Simulation summary

DFT-PBE predicts that trigonal MoO9Te2 (P-3m1) (external pressure of 6 GPa) (remark: doubtful: the gap is so narrow that the bands may be inverted) has a hole effective mass m_h* harmonically averaged over directions of 1.297 mₑ.
DFT-PBEsol predicts that diamond (carbon) (external pressure of 6 GPa) has a static relative permittivity of 5.8. In the lab, C (diamond, Fd-3m) at ambient pressure shows a static permittivity of 5.5.
DFT-PBE predicts that CdPbS2 (P4/mmm) has a ΔH_f of -0.46 eV per atom.
DFT-PBE gives trigonal La2LuO6Y (P3m1) (+1% strain applied along the [0001] axis) an average electron effective mass of 1.10 mₑ.
MACE-MPA-0 (machine-learned potential) gives tetragonal As2BaCoPd (I-4m2) (remark: not the ground state) a ΔH_f of -0.62 eV per atom.
DFT-PBEsol gives NiCu (P4/nmm) a lattice parameter a of 2.475 Å, a unit-cell edge length c of 7.038 Å, a mass per unit volume of 9.418 g/cc, an average nearest-neighbor distance ⟨d_NN⟩ of 2.448 Å and a shortest interatomic distance involving Ni of 2.421 Å.
DFT-PBEsol predicts that anti-CdCl2-type Cs2O (R-3m) (+1% biaxial strain in the (0001) plane) has a static relative permittivity of 11.8.
revPBE predicts that SnZnSeTe (Pm) (-3% biaxial strain in the (001) plane, other dimensions held) has a calculated E_g of 0.00 eV.
PET-OMat-S (machine-learned potential) gives monoclinic ClH2NNa2 (Pm) a ΔH_f of -0.58 eV per atom.
DFT-PBEsol predicts that CsMgF3 (Pm-3m) has a wavenumber of the lowest-lying optical phonon at the Brillouin zone centre (negative if imaginary) of 148.8 cm⁻¹, an orientationally averaged electronic relative permittivity ε_r,∞ of 2.516, a long-wavelength index of refraction (isotropic average) of 1.586 and an optical birefringence (extraordinary minus ordinary) of 0.000.
DFT-PBE gives hexagonal Co3Cu5 (P-6m2) a volume of 12.6 Å³/atom.
PBEsol0 predicts that SiC2 (P-3m1) (+0.5% biaxial strain in the (0001) plane) has a calculated E_g of 1.64 eV.
PBE+D4 gives NaTl (Fd-3m) (+1% biaxial strain in the (110) plane) an electronic density of states near the Fermi level (within about 0.2 eV) of 0.402 states/eV per atom, an average electron speed at the Fermi level of 6.767 10⁵ m/s, an E_strain of 0.701 meV per atom and an average of the two in-plane principal stresses (tension taken as positive) of 0.375 GPa.
DFT-PBEsol gives trigonal mercury sulfide (HgS) (P3121) a volume of 20.6 Å³/atom. When it is measured, the volume is 23.55 Å³/atom (diffraction).
RPBE predicts that In3AlBi4 (P3m1) has a calculated E_g of 0.00 eV.
AM05 gives trigonal tellurium a volume of 32.2 Å³/atom. When it is measured, the volume is 33.94 Å³/atom (diffraction).